Computed values

CsCl-type CsI [Pm-3m] by PBE => lattice constant a 4.670 Å, density 4.236 g/cm³, mean distance to the nearest neighbour 4.044 Å; vs lab value: a = 4.568 Å (CsCl structure, 299 K), density = 4.51 g/cm³ (cubic, 298 K)
BaZrIn6 [P4/mmm], +2% uniaxial strain along [001], other dimensions held by LDA => density of states within about 0.2 eV of the Fermi level 0.485 states/eV per atom
γ′-trinickel aluminide, at 12 gigapascals by PBEsol => lattice constant a 3.458 Å, density 8.156 g/cm³, mean distance to the nearest neighbour 2.445 Å, shortest distance from Ni to its first shell of neighbours 2.445 Å, longest distance from Ni to its first shell of neighbours 2.445 Å, change in volume -5.119 %; vs lab value: Ni3Al (Pm-3m) at ambient pressure: a = 3.568 Å; Ni3Al (Pm-3m) at ambient pressure: density = 7.5 g/cm³
fcc Fe [Fm-3m] by PBE (remark: doubtful) => net magnetic moment 1.02 μB/atom; vs lab value: Fe (fcc, Fm-3m): saturation moment per atom = 2.5 μB (film, metastable fcc, epitaxial, high-spin, lattice constant 3.65 A)
sodium selenite [P321], ε$_{biax}$ = +2.25% in the (0001) plane by PET-OMat-S (machine-learned potential) => energy relative to the unstrained cell 4.582 meV/atom, mean in-plane stress, positive in tension 2.050 GPa
ordered YSc$_{0.5}$Ga$_{0.5}$N$_2$ [R$\bar{3}$m], uniaxially strained by -1.5% along [1$\bar{1}$00] by r2SCAN => lattice constant a 3.280 Å, lattice constant c 31.72 Å, density 5.806 g/cm³, mean distance to the nearest neighbour 2.242 Å, shortest distance from Y to its first shell of neighbours 2.341 Å, longest distance from Y to its first shell of neighbours 2.399 Å
wurtzite indium nitride, ε$_{biax}$ = +2.4% in the (0001) plane by PBEsol => energy relative to the unstrained cell 12.89 meV/atom, mean in-plane stress, positive in tension 5.592 GPa
Mn2FeNi [P4/mmm], -2.25% biaxial strain in the (100) plane, other dimensions held by MACE-MPA-0 (machine-learned potential) => energy relative to the unstrained cell 11.21 meV/atom, mean in-plane stress, positive in tension -6.721 GPa
Ga$_2$InAs$_3$ [C222$_1$] by PBE => volume 25.7 Å³/atom
ordered Si$_{0.5}$Ge$_{2.5}$N$_4$ [Pm], ε$_{biax}$ = -3% in the (010) plane by PBEsol => volume 11.5 Å³/atom
altaite (lead telluride) by GFN1-xTB (tight binding) => volume 30.2 Å³/atom; vs lab value: volume = 33.90 Å³/atom (diffraction)
LaRu4P12 [Im-3], -1.6% biaxial strain in the (111) plane by PET-OMAD-S (machine-learned potential) => volume 14.9 Å³/atom